Ni$_{9}$ZnAs$_{2}$ (space group P4/mmm, no. 123) was studied in r²SCAN, where its formation enthalpy equals -0.14 eV per atom.
TaB (space group Fm$\bar{3}$m, no. 225) was studied in PET-OMAD-S (machine-learned potential), where its incompressibility equals 242 GPa. Experimentally, TaB (Cmcm) has a bulk modulus of 302 GPa (compression measurement).
perovskite KNiF$_{3}$ was studied in PBE0, where its magnetization M equals 0.00 Bohr magnetons per atom.
Within PET-OMat-S (machine-learned potential), Fe$_{3}$Pd$_{2}$Ni (space group Imma, no. 74) is found to have a G$_{H}$ of 75.58 GPa, an E$_{VRH}$ of 194.4 GPa, a Poisson's ratio ν$_{H}$ in the Hill approximation of 0.286, a polycrystalline longitudinal elastic wave velocity v$_{l}$ of 5.186 km/s, a polycrystalline shear wave velocity of 2.838 km/s and a Debye temperature from elastic constants of 401.2 K.
Within SCC-DFTB+LJ (tight binding), C$_{32}$H$_{22}$O$_{2}$ (space group P2$_{1}$/c, no. 14) (at 2 GPa) (remark: doubtful) is found to have a hole effective mass m$_{h}$* harmonically averaged over directions of 3.368 m_0.
Within rMS-RPBEl, anatase TiO$_{2}$ (space group I4$_{1}$/amd, no. 141) is found to have a hole effective mass m$_{h}$* harmonically averaged over directions of 1.470 m_0. Experimentally, TiO2 (I41/amd) has a hole mass of 0.8 m_e (anatase).
Within r²SCAN, RbY$_{2}$TlSe$_{4}$ (space group P$\bar{6}$m2, no. 187) is found to have an atomic volume of 29.9 Å3/atom.
Within PBEsol, Co2AgNi2Al5 (space group Amm2) is found to have a formation enthalpy of -0.48 eV per atom.
Within r²SCAN, CsIBr (space group C2/m, no. 12) (C2/m configuration, 100% heteroatomic pairs) is found to have a total energy with respect to the Cm configuration with 100% unlike-atom pairs of -21.02 meV per atom.
Within r²SCAN, Ni$_{3}$AlGe$_{2}$ (space group P4/mmm, no. 123) (at 2.5 GPa) is found to have a lattice constant a of 2.928 Å, a c of 8.426 Å, a volumetric mass density of 8.006 g/cm^3, an average nearest-neighbor distance of 2.491 Å and a mean distance d$_{avg}$ of the 8 nearest atoms from the Ge site of 2.503 Å.
Li2CdIn (space group Fm-3m) was studied in PBEsol, where its elastic stiffness coefficient c$_{44}$ equals 43.14 GPa and its Poisson's ratio ν$_{H}$ in the Hill approximation equals 0.244.
Within r²SCAN, YGe$_{3}$ (space group Cmcm, no. 63) (at 6 GPa) is found to have an atomic volume of 19.4 Å3/atom.
Within r²SCAN, Zn2GeO4 (space group I-42d) (at 2.5 GPa) is found to have a computed bandgap energy of 2.60 eV. Experiment gives Zn2GeO4 (R-3) at ambient pressure a band gap of 4.4 eV (powder, diffuse reflectance).
V$_{7}$Mo$_{2}$ (space group C2/m, no. 12) was studied in BEEF-vdW, where its near-Fermi-level density of states (DOS, window half-width ≈ 0.2 eV) equals 1.388 states/eV per atom.
Ag2PdO2 (space group Immm) (-2% biaxial strain in the (010) plane) was studied in HSE06, where its computed bandgap energy equals 1.15 eV.
Within r²SCAN+rVV10, InNiGaF$_{6}$ (space group P312, no. 149) is found to have an atomic volume of 15.3 Å3/atom.
Within r²SCAN, IrTi$_{7}$ (space group Fm$\bar{3}$m, no. 225) is found to have an atomic volume of 16.5 Å3/atom.
C10H24Cu2N4O8 (space group P-1) (at 2 GPa) was studied in r²SCAN+D3(BJ) (remark: not the ground state; doubtful: two programs disagree under rVV10), where its hole effective mass m$_{h}$* harmonically averaged over directions equals 2.772 m_0 and its largest atomic spin magnetic moment equals 0.641 Bohr magnetons.
NaAgMnTe$_{2}$ (space group Cm, no. 8) was studied in N12-SX, where its computed bandgap energy equals 1.63 eV.
Within PBEsol, ScB$_{2}$YN$_{4}$ (space group Pmm2, no. 25) is found to have an atomic volume of 10.2 Å3/atom.
Within r²SCAN, YScTl$_{2}$Se$_{4}$ (space group P2/m, no. 10) is found to have a polycrystalline shear wave velocity of 2.034 km/s and a Debye temperature from elastic constants of 222.3 K.
Cs$_{2}$RbFeF$_{6}$ (space group I4/m, no. 87) (ferromagnetic order) was studied in LDA (remark: doubtful: it includes the strain energy of another functional's geometry), where its formation enthalpy equals -2.76 eV per atom.
Within r²SCAN, Sr2ZrTaO6 (space group Fm-3m) is found to have a Poisson's ratio ν$_{H}$ in the Hill approximation of 0.294, a polycrystalline longitudinal elastic wave velocity v$_{l}$ of 6.702 km/s, a polycrystalline shear wave velocity of 3.619 km/s and a Debye temperature from elastic constants of 502.9 K.
Within PBEsol, GaSnO$_{3}$ (space group P$\bar{3}$1m, no. 162) is found to have a minimum optical phonon frequency ω$_{min}$ at the Γ point (imaginary modes negative) of 113.1 cm⁻¹, an average high-frequency dielectric constant of 4.599 and an orientationally averaged refractive index in the long-wavelength limit of 2.144.